DFT results

Bi4Ge3O12 (I4/mmm), +3% uniaxial strain along [110] / rev-vdW-DF2 / volume: 12.3 A^3/atom; vs measured: unstrained Bi4Ge3O12 (I-43d): volume 15.22 Å³/atom (diffraction)